trigonal PbSi5Ge6 in P3m1, #156 by PBE (remark: doubtful) => density of electronic states g(E) within roughly 0.4 eV on either side of the Fermi level 0.121 states/eV per atom
rhombohedral CsCdCl3 in R3m, #160, at the lattice parameters of CsGeCl3 by PBE => calculated E_g (direct) 2.209 eV; vs observed: unstrained CsCdCl3 (P63/mmc): optical gap 4.75 eV (optical absorption)
NiAs-type FeS in P63/mmc, #194, at the lattice parameters of FeSe by PBE => density of electronic states g(E) within roughly 0.2 eV on either side of the Fermi level 1.291 states/eV per atom, average band velocity magnitude at E_F 2.326 10⁵ m/s, electron spin polarization in an energy window around E_F -43.32 %, largest local magnetic moment (spin contribution) 2.822 μ_B; vs observed: unstrained FeS (NiAs type, P63/mmc): ordered moment 4 μB (for Fe)
Nb4AsP3 in C2, +4.5% shear strain between [001] and [010] by LDA => strain-induced change in total energy 11.12 meV/atom, shear stress 5.111 GPa
monoclinic ordered InAl0.5Ga0.5O3 in Cm, #8, (100) plane strained biaxially by +4.5% by PBEsol => cell parameter a 11.96 Å, b 3.311 Å, cell parameter along the c axis 6.242 Å, theoretical density 5.791 g/cc, mean nearest-neighbour (NN) spacing 1.929 Å, minimum distance from Ga to its nearest neighbors 1.908 Å
rhombohedral ordered GaP0.6Sb0.4 in R3m, #160 by SCAN => formation enthalpy -0.25 eV per atom
cubic Sr2HfFeO6 in Fm-3m, #225 by r²SCAN => theoretical density 6.960 g/cc
trigonal BaAlSiH in P3m1, #156, (0001) plane strained biaxially by -0.8% by HSE06 => calculated energy gap 1.20 eV